First-principles data

A15 V$_{3}$Pd [Pm$\bar{3}$n, #223] / DFT-PBEsol / average volume per atom 13.4 Å³ per atom [measured: volume 13.96 Å³/atom (diffraction)]
K$_{2}$PbAs$_{2}$ [Ibam, #72] / DFT-r2SCAN / mass per unit volume 4.064 g/cm3 / avg. NN distance r$_{NN}$ 2.986 Å / a-axis lattice constant 7.317 Å / unit-cell edge length b 13.57 Å / cell parameter along the c axis 7.165 Å / average of the 4 shortest interatomic distances from the Pb site 2.731 Å
tetragonal Mo2B [I4/mcm] / DFT-r2SCAN / near-Fermi-level density of states (DOS, window half-width ≈ 0.2 eV) 0.646 states/eV per atom
C$_{10}$H$_{4}$Cl$_{5}$NO$_{2}$S [P$\bar{1}$, #2], uniaxial [001] strain of -3% / rVV10 / energy relative to the unstrained structure 0.457 meV/atom / uniaxial stress (tension positive) -0.335 GPa
Ti$_{4}$MoWNi$_{2}$ [P4/mmm, #123] / OFR2 / average volume per atom 14.5 Å³ per atom
CuTlS$_{2}$ [P$\bar{4}$m2, #115] / r2SCANh (remark: doubtful: the k-points may have missed a band edge, or a crossing of bands) / computed lowest direct bandgap 0.273 eV
SrCaMg$_{2}$Cu$_{4}$ [P4/mmm, #123], uniaxial [100] strain of +2% / DFT-HSE06 / near-Fermi-level density of states (DOS, window half-width ≈ 0.4 eV) 0.335 states/eV per atom
HgTa$_{2}$O$_{6}$ [P4$_{2}$/mnm, #136] / DFT (LDA) (remark: doubtful: it includes the strain energy of another functional's geometry) / ΔE$_{f}$ -2.59 eV per atom
C$_{12}$H$_{12}$Br$_{2}$Cl$_{2}$CuN$_{2}$ [P$\bar{1}$, #2], +1.5% equibiaxial strain in (001) / rVV10 / average volume per atom 12.1 Å³ per atom [measured: unstrained C12H12Br2Cl2CuN2 (P-1): volume 12.40 Å³/atom (111 K, diffraction)]
Cs$_{2}$Sr$_{2}$AsSb [P4mm, #99] / DFT-PBEsol / a-axis lattice constant 5.518 Å / cell parameter along the c axis 8.498 Å / mass per unit volume 4.092 g/cm3 / avg. NN distance r$_{NN}$ 3.343 Å
Cd$_{4}$Hg$_{2}$S$_{5}$Se [P3m1, #156] / Stillinger-Weber (force field) / compression modulus 61 GPa
FeGe$_{2}$ [P4/mmm, #123], FM spin arrangement / DFT-PBEsol / ΔE$_{f}$ -0.13 eV per atom
X2-Y$_{2}$SiO$_{5}$ [C2/c, #15], -1% equibiaxial strain in (001) / DFT-PBEsol (remark: doubtful) / hole effective mass (harmonic mean over directions) 1.984 m_0
ZrIrCuAl [P$\bar{4}$3m, #215] / PET-OMat-S (machine-learned potential) / ΔE$_{f}$ -0.61 eV per atom
HfPtS$_{3}$Te [P3m1, #156], +4.5% strain along [0001], no Poisson relaxation / TPSS / threshold energy for strong absorption (10 per micrometer) 1.352 eV / 589 nm reflectivity 36.16 % / 589 nm refractive index 3.482 / k (589 nm) 1.315 / 193 nm refractive index 1.877 / k (193 nm) 2.019
La$_{2}$CoCuO$_{6}$ [R$\bar{3}$, #148] / DFT-PBEsol / magnetic moment 0.20 Bohr magnetons per atom
CrCd$_{3}$ [Pm$\bar{3}$m, #221] / DFT-PBEsol (remark: not the ground state) / Debye temperature from elastic constants 224.2 K
Rh2Zn3Pt3 [C222] / DFT-r2SCAN / ΔE$_{f}$ -0.33 eV per atom
ReCo$_{3}$ [P6$_{3}$/mmc, #194] / DFT-r2SCAN (remark: doubtful) / compression modulus 283 GPa
LiCuAg3Zn4 [Imm2] / DFT-PBEsol / near-Fermi-level density of states (DOS, window half-width ≈ 0.2 eV) 0.268 states/eV per atom
Ta$_{2}$Cd [I4/mmm, #139] / r2SCAN+SOC / computed electronic band gap 0.00 eV
C26H10N4Se4 [P-1] / SevenNet-0+D3(BJ) (machine-learned potential) / min. optical phonon freq. at Γ (imag. as negative) 39.32 cm⁻¹
Si$_{2}$C$_{3}$ [C2/m, #12] / B1WC / computed lowest direct bandgap 2.631 eV
KLiZn$_{3}$O$_{4}$ [Cm, #8], +1.5% equibiaxial strain in (001) / DFT (LDA) / hole effective mass (harmonic mean over directions) 1.110 m_0
NiAgCuAl$_{5}$ [P3m1, #156] / MACE-MPA-0 (machine-learned potential) / ΔE$_{f}$ -0.17 eV per atom
MnFeSe$_{2}$ [P$\bar{4}$m2, #115] / HSE06+D3(BJ) / magnetic moment 1.74 Bohr magnetons per atom
TiTaCo$_{4}$Ir$_{2}$ [Pmm2, #25] / DFT (LDA) / magnetic moment 0.00 Bohr magnetons per atom
Hg2Cu2S3Te [Cm] / PET-OMAD-S (machine-learned potential) / isotropic shear modulus μ (Hill approximation) 13.27 GPa / modulus of elasticity (Hill average) 37.25 GPa / isotropic Poisson ratio (VRH) 0.404 / longitudinal wave speed c$_{L}$ in a polycrystal 3.437 km s⁻¹ / polycrystalline transverse sound velocity 1.382 km s⁻¹ / Debye temperature from elastic constants 165.1 K
Cu$_{2}$InAlSe$_{4}$ [C2, #5] / DFT-HSE06 / median photon energy hν for optical transitions 5.769 eV
VMnCoNi [Pmmm] / DFT (LDA) / average volume per atom 10.4 Å³ per atom
ZrVW [Imma, #74], uniaxial [001] strain of +2.4% / rev-vdW-DF2 / near-Fermi-level density of states (DOS, window half-width ≈ 0.2 eV) 1.160 states/eV per atom
Tl$_{2}$TeS$_{4}$ [C2/m, #12] / rev-vdW-DF2 / compression modulus 20 GPa